First-principles data

Within PET-OMAD-S (machine-learned potential), AlB2N3 (P3m1) (+1% (11-20) biaxial strain) is found to have an orientation-averaged phonon thermal conductivity at 300 K of 98.54 W/(m K), a κL (⊥ c, 300 K) of 116.6 W/(m K), a phonon thermal conductivity along the c-axis at 300 K of 62.47 W/(m K) and an isotopically pure lattice thermal conductivity κ_pure at 300 K, averaged over x, y and z of 105.0 W/(m K).
calcite-type magnesium carbonate was studied in PET-OMat-S+D3(BJ) (machine-learned potential), where its orientation-averaged phonon thermal conductivity at 300 K equals 16.70 W/(m K), its κL (⊥ c, 300 K) equals 16.69 W/(m K), its phonon thermal conductivity along the c-axis at 300 K equals 16.71 W/(m K) and its isotopically pure lattice thermal conductivity κ_pure at 300 K, averaged over x, y and z equals 17.08 W/(m K). As measured, it has a thermal conductivity of 5.84 W/(m K) (magnesite, 293 K), a thermal conductivity of 5.83 W/(m K) (magnesite, polycrystal, 298 K, average over crystal orientations) and a thermal conductivity of 7.32 W/(m K) (polycrystal, 99% dense, 308 K, steady state).